PBE+U predicts that ZrNbF₆ (Fm-3m) has a volume of 18.1 Å³/atom.
MACE-MPA-0 (machine-learned potential) predicts that TaNbO₅ (Pmn2₁) (+1% uniaxial strain parallel to [010]) has a volume of 14.5 Å³/atom.
When AlAs (F-43m) is measured, the volume is 22.67 Å³/atom (diffraction). PBEsol gives wurtzite AlAs (P63mc) a volume of 22.9 Å³/atom.
When In2O3 (R-3c) is measured, the volume is 12.61 Å³/atom (diffraction). PBE gives corundum-type In₂O₃ (R-3c) a volume of 13.4 Å³/atom.